PbRuTeO6 (space group P312) / SOGGA / formation energy -1.12 eV per atom
KNaCaSn (space group F-43m) / PET-MAD-S 1.6 (machine-learned potential) (remark: without LO-TO splitting) / maximum zone-center phonon frequency (no LO-TO splitting) 157 cm-1
Nb3SnS8 (space group P-3m1) / r²SCAN+rVV10 (remark: doubtful: it includes the strain energy of another functional's geometry) / mixing energy relative to SnS2 and NbS2 in the P-3m1 structure 70.83 meV atom⁻¹
Cd5Hg3S8 (space group P3m1) / r²SCAN50 / computed E_g 3.67 eV
BaAuGe3 (space group I4mm) / r²SCAN / ρ × λ parallel to the c axis 69.17 10⁻¹⁶ Ω m²
SrSiTeO6 (space group P-6c2) / r²SCAN (remark: without LO-TO splitting) / maximum zone-center phonon frequency (no LO-TO splitting) 822 cm-1
Cs3RbAu2P2 (space group Pm) / DFT-LDA / formation energy -0.51 eV per atom
InGa5As6 (space group P3m1) / r²SCAN / harmonic mean of the directional hole effective masses 0.144 m_0
AlCu (space group P6/mmm) / r²SCAN / density of states N(E) averaged over approximately E_F ± 0.2 eV 0.287 states/eV per atom
Hg6S3SeTe2 (space group P3m1) / PET-OMAD-S (machine-learned potential) (remark: without LO-TO splitting) / maximum zone-center phonon frequency (no LO-TO splitting) 274 cm-1
scheelite-type YVO4, uniaxially strained by -2% along [001] / r²SCAN / a 5.056 Å / cell length c 10.98 Å / crystal density 4.824 g/cm³ / average distance from each atom to its closest neighbor 1.827 Å / min. V–1NN distance 1.722 Å / largest V–ligand distance in the first coordination shell 1.722 Å [expt.: unstrained YVO4 (I41/a): a = 5.04, c = 11.24 Å (powder, X-ray diffraction); unstrained YVO4 (I41/amd): density = 4.22 g/cm³ (298 K)]
Sr2GaAl (space group R3m) / r²SCAN+D3(BJ) / density of states N(E) averaged over approximately E_F ± 0.2 eV 0.412 states/eV per atom / Hill-averaged shear modulus G_H 16.49 GPa / VRH Young's modulus 41.05 GPa / elastic constant C11 77.58 GPa / elastic constant C12 11.44 GPa / elastic constant C13 7.50 GPa